Computed values

* NaZnSb (P4/nmm), (100) surface, 4.4 Å film: LDA electron affinity 2.7 eV
* InGaSe2 (P3m1): PBE0@PBE calculated smallest direct gap 1.812 eV
* KYS2 (R-3m), (11-20) surface, 6.1 Å film: r2SCAN calculated smallest direct gap 2.193 eV
* Ta3NbS8 (C2/m): PBE+D3(BJ) density of states within about 0.4 eV of the Fermi level 0.441 states/eV per atom
* hexagonal MoSi2(0001) slab, 6.6-Å-thick slab: rev-vdW-DF2 work function 4.4 eV [expt.: MoSi2 (I4/mmm): work function 4.73 eV]
* SnTiSe4, sheet: PBE calculated band gap 0.0 eV
* TiAl(11-20) slab (P-6m2), 8.6-Å-thick slab: PBE density of states within about 0.2 eV of the Fermi level 0.927 states/eV per atom
* HfZrTiSiO8 (I-4m2): PBE mean electronic relative permittivity 4.566
* Hf2TiVO8 (P1): PBEsol (remark: doubtful: it relaxed to a cell whose proportions differ from the given one's by over 8%) largest spin moment on one atom 0.716 μB
* monoclinic InGaO3(100) slab, 12.7-Å-thick slab: HSE06@PBE (remark: doubtful: differences from other cells or methods may come from unequal k-meshes, smearings or other settings) calculated smallest direct gap 3.409 eV [expt.: bulk InGaO3 (β-Ga2O3 type, C2/m): band gap 3.3 eV (approximate)]
* HfZrGeSiO8 (I-4): PBE shear modulus (Hill average) 89.38 GPa, Young's modulus (Hill average) 235.6 GPa, elastic constant C11 394.3 GPa, elastic constant C12 180.5 GPa, elastic constant C13 133.2 GPa, elastic constant C33 291.9 GPa
* TiVO4 (Cmmm): HSE06 net magnetic moment 0.2 μB per atom
* Cd2Hg3ZnSe6 (Cm), Cl-on-Se substitution (next to 2 Hg and 2 Zn), 8.33% Cl substitution: r2SCAN lattice constant a 22.75 Å, lattice constant b 4.310 Å, lattice constant c 7.105 Å, mean distance from the doped site to its 4 nearest neighbours 3.007 Å, change in volume per atom 2.977 %
* NaLiO (P63/mmc): PBE+D3(BJ) calculated widest gap near the Fermi level 2.832 eV, calculated gap between filled and empty levels 2.832 eV
* Ta3SbO8F4 (Fmmm): PBEsol (remark: doubtful: the cell and its end members may not have kept one structure) energy of mixing from TaO2F and SbO2F in the P42/mmc structure -33.36 meV/atom
* MgFeF4(100) slab (Cmmm), 13.4-Å-thick slab: PBEsol surface energy 0.5 J/m²
* Ta2VC3 (C2/m), Pb substituting for Ta, 1 in 10: rev-vdW-DF2 (remark: doubtful: it includes the strain energy of another functional's geometry) substitution energy 8.1 eV
* Ga3AlAs4 (Pmm2), In substituting for Ga (site 2 of 2), 1 in 12: PBE (remark: doubtful: it includes the strain energy of another functional's geometry) substitution energy 0.4 eV
* CdIn2 (C2/m): PBEsol shear modulus (Hill average) 4.10 GPa, Young's modulus (Hill average) 11.93 GPa, Poisson's ratio (Hill average) 0.454, longitudinal speed of sound in a polycrystal 2.493 km/s, transverse speed of sound in a polycrystal 0.724 km/s, elastic Debye temperature 85.00 K
* Ru2FePb (Fm-3m), (110) surface, 4.4 Å film: PBEsol work function 4.5 eV
* GeSi5 (Imm2), neutral vacancy on the Si sublattice (next to 4 Si), supercell size: 30 atoms: PBEsol mean outward shift of the defect site's first shell of neighbours -0.341 Å, largest shift of a host atom 0.457 Å
* Sb6STe8 (C2/m): PBE+D3(BJ) formation energy -0.1 eV per atom
* InP(110) slab, 8.4-Å-thick slab: PET-MAD-S 1.6 (machine-learned potential) surface energy 0.7 J/m² [expt.: surface energy 0.86 J/m² ((110) face, fracture surface energy)]
* MnCoSi(001) slab (Pnma), 6.8-Å-thick slab: PBE work function 4.0 eV
* Ba2ZrNbO6 (P4/mmm), neutral vacancy on the Ba sublattice, supercell size: 30 atoms: PW91 density of states within about 0.4 eV of the Fermi level 0.089 states/eV per atom
* Se (P3121), neutral O interstitial, 27-atom cell, from the pure elements: PBE+D3(BJ) formation energy 0.0 eV
* wurtzite CdSe(10-10) slab (P63mc), 11.2-Å-thick slab: PBEsol ionization potential 5.7 eV [expt.: CdSe (P63mc): ionisation energy 6.62 eV (photoemission)]
* SnSSe(110) slab (I41md), 10.6-Å-thick slab: LDA ionization potential 6.0 eV
* KSb (P21/c), (010) surface, 7.1 Å film: PET-OMat-S (machine-learned potential) surface energy 0.2 J/m²
* Cs2TiF6 (P-3m1), O substituting for F, 8.33% O: PBEsol mean distance from the doped site to its nearest neighbour 1.906 Å, change in volume per atom 0.713 %
* ScBr2Cl (Pm): r2SCAN+D3(BJ) volume 30 Å³ per atom
* ZnHgSeTe(11-20) slab (R3m), 8.6-Å-thick slab: PBEsol calculated smallest direct gap 1.140 eV